Simulation summary

Q: What does r2SCAN give for Pd3Pt4Ru in I4/mmm, #139?
A: The largest local spin moment inside an integration sphere is 1.81 Bohr magnetons.

Task: estimate the r2SCAN result for Li3Se6Sn2U in C2/m, #12.
Answer: largest local spin moment inside an integration sphere 1.41 Bohr magnetons

Q: What does r2SCAN give for CoGa5Sc3 in Amm2, #38?
A: The largest local spin moment inside an integration sphere is 0.98 Bohr magnetons.

Q: What does r²SCAN+U give for AsCu2O7P in Cm, #8?
A: The largest local spin moment inside an integration sphere is 0.75 Bohr magnetons and the total energy of the lowest non-AM ordering minus that of the lowest AM ordering is -7.4 meV per magnetic atom.

Q: What does r2SCAN give for Al3CuMn2 in P4/mmm, #123?
A: The largest local spin moment inside an integration sphere is 3.11 Bohr magnetons.

Task: estimate the r2SCAN result for GdCu4Ag in F-43m.
Answer: largest local spin moment inside an integration sphere 7.08 Bohr magnetons

Task: estimate the r²SCAN+U+rVV10 result for FeI2 in C2/m, #12.
Answer: largest local spin moment inside an integration sphere 3.63 Bohr magnetons
Experiment gives FeI2 (P-3m1) an ordered moment of 3.7 μB (for Fe).

Task: estimate the r2SCAN result for CGa2Mn4N in P-3m1, #164.
Answer: largest local spin moment inside an integration sphere 3.09 Bohr magnetons

Q: What does r²SCAN+rVV10 give for Sc2PuBr6 in C2/m?
A: The largest local spin moment inside an integration sphere is 5.28 Bohr magnetons.

Q: What does r2SCAN give for AgNiSe3 in C2/m, #12?
A: The largest local spin moment inside an integration sphere is 0.68 Bohr magnetons.

Q: What does r²SCAN+U give for Han purple (BaCuO6Si2) in I4_1/acd, #142?
A: The largest local spin moment inside an integration sphere is 0.70 Bohr magnetons, the splitting between spin-up and spin-down bands averaged over the top 1 eV of filled states is 0.009 eV, the splitting between spin-up and spin-down bands averaged over the bottom 1 eV of empty states is 0.00 eV and the total energy of the lowest non-AM ordering minus that of the lowest AM ordering is 0.0 meV per magnetic atom.

Q: What does r2SCAN give for Co3FeZr2 in P6_3/mmc, #194?
A: The largest local spin moment inside an integration sphere is 2.77 Bohr magnetons and the total energy of the lowest non-AM ordering minus that of the lowest AM ordering is -128 meV per magnetic atom.